Simulation summary

TaNb3P4 (C2) was studied in LDA, where its average volume per atom equals 15 A^3/atom. Within MEAM (force field), CoPd intermetallic (No. 227) is found to have an average volume per atom of 13 A^3/atom. Within PBE+D3(BJ), 24H-CdI2 is found to have an average volume per atom of 35 A^3/atom. In the lab, CdI2 (P3m1) shows a volume of 35.45 Å³/atom (diffraction). Y4CaCdSe8 (F-43m) was studied in PBEsol, where its average volume per atom equals 29 A^3/atom. Co2GeSi (P21) was studied in PBE, where its average volume per atom equals 12 A^3/atom. vanadium chromium tantalum carbide (V2CrTa3C6) (No. 174) was studied in r²SCAN+rVV10, where its average volume per atom equals 11 A^3/atom. Within PBEsol, ordered Sc0.5Al0.5N (No. 123) is found to have an average volume per atom of 10 A^3/atom. Within r²SCAN+rVV10, hexagonal graphite (C) is found to have an average volume per atom of 9 A^3/atom. Experiment gives it a volume of 8.82 Å³/atom (diffraction). Within PET-OMAD-S+D3(BJ) (machine-learned potential), BiTeI (P3m1) is found to have an average volume per atom of 34 A^3/atom. Within PBE, ordered AlP0.5As0.5 (No. 160) is found to have an average volume per atom of 22 A^3/atom. Within PBE, CoNiTe4 (P-3m1) is found to have an average volume per atom of 23 A^3/atom. Within PBEsol, HgMgS2 (P3m1) is found to have an average volume per atom of 24 A^3/atom. Within optB88-vdW, ordered W0.5Mo0.5Ge0.5Si1.5 (No. 6) is found to have an average volume per atom of 14 A^3/atom. Within MACE-MPA-0+D3(BJ) (machine-learned potential), CdCl2 (R-3m) is found to have an average volume per atom of 25 A^3/atom. In experiments on it, the volume is 24.94 Å³/atom (diffraction). As2Se3Y4 (No. 187) was studied in PBEsol, where its average volume per atom equals 27 A^3/atom. Within MEAM (force field), hcp Mg (No. 194) is found to have an average volume per atom of 23 A^3/atom. In the lab, it shows a volume of 23.79 Å³/atom (diffraction). Within LDA, niobium gallium germanide (Nb6GaGe) (No. 200) is found to have an average volume per atom of 16 A^3/atom. TiPtCuAl3 (Amm2) was studied in PBEsol, where its average volume per atom equals 14 A^3/atom. Within PBE, hafnium selenide (HfSe2) (No. 14) is found to have an average volume per atom of 24 A^3/atom. Within MACE-MPA-0 (machine-learned potential), NiCu2 intermetallic (No. 69) is found to have an average volume per atom of 12 A^3/atom. vanadium tantalum oxide (VTaO4) (No. 65) was studied in MACE-MPA-0 (machine-learned potential), where its average volume per atom equals 12 A^3/atom. zinc blende HgSe (No. 216) was studied in PET-MAD-S 1.6+D3(BJ) (machine-learned potential), where its average volume per atom equals 29 A^3/atom. As measured, it has a volume of 28.07 Å³/atom (diffraction). Within CHGNet 0.3.0 (machine-learned potential), zinc blende InP (No. 216) is found to have an average volume per atom of 26 A^3/atom. Experimentally, it has a volume of 25.03 Å³/atom (diffraction). ordered CdTe0.75S0.25 (No. 215) was studied in PBEsol, where its average volume per atom equals 31 A^3/atom.